formula & symmetry & functional & volume [A^3/atom] & measured \\
\hline
monoclinic STa$_{6}$ & - & r2SCAN & 18 & volume 17.44 Å³/atom (diffraction) \\
CrO$_{4}$Rb$_{2}$ & Pnma, orthorhombic & r2SCAN+rVV10 & 18 & volume 18.61 Å³/atom (diffraction) \\